Simulation summary

1. C₆H₈B₂O₄ (P1̄, triclinic): rVV10 volume per atom 8.9 Å³ per atom; vs measured: volume 9.30 Å³/atom (293 K, diffraction)
2. C₉H₇P₃ (P1̄, triclinic), +2% biaxial strain in the (001) plane: r²SCAN+D3(BJ) volume per atom 13.4 Å³ per atom
3. MgZr₄N₅ (Immm, orthorhombic), +1.5% biaxial strain in the (001) plane: BEEF-vdW volume per atom 12.2 Å³ per atom
4. PtPdTe₃Se (P3m1, trigonal): r²SCAN volume per atom 24.1 Å³ per atom
5. LaPdAs (P6̄m2, hexagonal): LAK volume per atom 23.6 Å³ per atom
6. VPtAl (P6₃/mmc, hexagonal), no spin: GGA-PBEsol volume per atom 14.1 Å³ per atom
7. RuPd₈ (I4/mmm, tetragonal): DFT-LDA (remark: doubtful) volume per atom 14.1 Å³ per atom
8. TaTiW₂ (Pm3̄m, cubic): r²SCAN volume per atom 16.4 Å³ per atom
9. Y₃InN₂ (P6₃/mmc, hexagonal): r²SCAN volume per atom 18.9 Å³ per atom
10. ordered W₀.₅Mo₀.₅S₂ (Cmm2, orthorhombic): rev-vdW-DF2 volume per atom 18.2 Å³ per atom
11. C22F14 (C2/m), at 8 GPa: rVV10 volume per atom 9.8 Å³ per atom; vs measured: C22F14 (C2/m) at ambient pressure: volume 12.50 Å³/atom (diffraction)
12. ordered MgSe₀.₁₂₅Te₀.₈₇₅ (Pmm2, orthorhombic), +1.5% uniaxial strain along [010]: CHGNet 0.3.0 (machine-learned potential) volume per atom 33.6 Å³ per atom